Task: estimate the DFT (PBE) result for Al4CuRu (I422).
Answer: cell volume per atom 15.5 Å³ per atom

Q: What does vdW-DF-C09 give for Ge2Bi2STe4 (R3m)?
A: The cell volume per atom is 30.0 Å³ per atom.

Q: What does DFT (PBE) give for InAlSc4N6 (C2/m)?
A: The cell volume per atom is 11.3 Å³ per atom.

Task: estimate the DFT (PBE) result for cubic VCaO3 (Pm-3m).
Answer: cell volume per atom 10.9 Å³ per atom

Experiment gives unstrained Ta2O5 (Pmmm) a volume of 12.73 Å³/atom (diffraction).
Q: What does DFT (PBEsol) give for ditantalum pentoxide (Ta2O5) (Pmmn) (+2.25% isotropic strain within the (001) plane)?
A: The cell volume per atom is 14.4 Å³ per atom.

Q: What does DFT (PBEsol) give for MgSr2B2S6 (C2/m)?
A: The cell volume per atom is 20.5 Å³ per atom.

Measurements on unstrained Ir (Fm-3m) find a volume of 14.15 Å³/atom (diffraction).
Q: What does GFN1-xTB (tight binding) give for hcp iridium (+3% isotropic strain within the (11-20) plane) (remark: doubtful)?
A: The cell volume per atom is 15.8 Å³ per atom.

Q: What does PET-MAD-S 1.6+D3(BJ) (machine-learned potential) give for Mo2S3Se (P3m1) (+3.6% uniaxial strain along [1-100])?
A: The cell volume per atom is 18.9 Å³ per atom.

Task: estimate the PW91 result for ZrCdN2 (R-3m).
Answer: cell volume per atom 13.0 Å³ per atom

Q: What does DFT (r2SCAN) give for CoIrMo2 (P3m1)?
A: The cell volume per atom is 14.3 Å³ per atom.

Q: What does MACE-MPA-0 (machine-learned potential) give for PbSi7C8 (P3m1) (uniaxial [0001] strain of -1%)?
A: The cell volume per atom is 11.4 Å³ per atom.

Task: estimate the MS2 result for ScIn3N4 (Pc).
Answer: cell volume per atom 15.4 Å³ per atom